Computed values

Ca10Ge16B6O51 [Pba2] was studied in r²SCANh, where its calculated band gap Eg equals 4.8 eV. Within rVV10, Cs3Bi2Br9 [P-3m1] is found to have a calculated band gap Eg of 2.3 eV. Experimentally, it has a band gap of 2.5 eV. half-Heusler NiHoSb (geometry: r2SCAN) was studied in r²SCAN+U, with Ho³⁺ and U = 5 eV, where its calculated band gap Eg equals 0.2 eV. Measurements on it find a band gap of 0.15 eV (thermal activation gap). orthorhombic VInO₄ was studied in HSEsol, where its calculated band gap Eg equals 4.9 eV.